Simulation summary

We ran PW91 on PbYPS (P4/mmm) (-4.5% (001) biaxial strain) and found that its atomic volume is 22.7 Å³ per atom. We ran PBEsol on Au2Mn (I4/mmm) (+1.6% (001) biaxial strain) and found that its DOS within ~0.2 eV of EF is 0.330 states/eV per atom, its Fermi velocity averaged over the Fermi surface is 7.784 10⁵ m/s, its spin polarization P close to the Fermi level is -4.23 %, its largest atomic spin magnetic moment is 3.708 μB, its E_strained − E_unstrained is 3.388 meV atom⁻¹ and its direction-averaged in-plane stress σip (positive for tension) is 2.238 GPa. Experiment gives unstrained Au2Mn (I4/mmm) an ordered moment of 3.6 μB (powder, for Mn, 0 K, neutron diffraction). When NbMo (Cmmm) (+1.5% biaxial strain in the (100) plane) is calculated with PET-OMat-S (machine-learned potential), the atomic volume is 17.2 Å³ per atom. When a 2D form of ZnGeCl6 is calculated with HSE06@PBE, the calculated E_gap is 4.05 eV. When Ti2NbHf3N6 (C2/m) is calculated with optB88-vdW, the E_f is -1.95 eV/atom. We ran GFN1-xTB (tight binding) on B2NAs (Pm) and found that its atomic volume is 9.9 Å³ per atom. We ran PBEsol on indium monosulfide (I4/mcm) (+2.25% [110] uniaxial strain) and found that its E_strained − E_unstrained is 1.185 meV atom⁻¹ and its longitudinal stress in uniaxial tension (+) or compression (−) is 0.723 GPa. When Ag3Ca3P2Sb (P-6) (using the Ca3Ag3P2As cell parameters) is calculated with r2SCAN+D3(BJ), the calculated E_gap is 0.00 eV. We ran r2SCAN on a 2D form of SnTaSe4 and found that its DOS within ~0.2 eV of EF is 0.404 states/eV per atom. When calcium diazenide (I4/mmm) is calculated with PET-OMAD-S (machine-learned potential), the E_f is -0.68 eV/atom. When epsilon-molybdenum(VI) oxide (+0.8% [010] uniaxial strain) is calculated with rVV10, the distance from Mo to its farthest first-shell neighbor is 1.967 Å and the average transverse strain is -0.391 %. We ran PBE on GaInCu2O4 (P2/m) and found that its average electron effective mass is 0.46 m_e.